Formula	Space group	Theory	Calculated energy gap [eV]	experiment
tetragonal ordered Mg0.4Cd0.6Te	No. 119	HISS	2.5	Mg0.4Cd0.6Te (alloy, F-43m): band gap 2.35 eV (film, 5 K)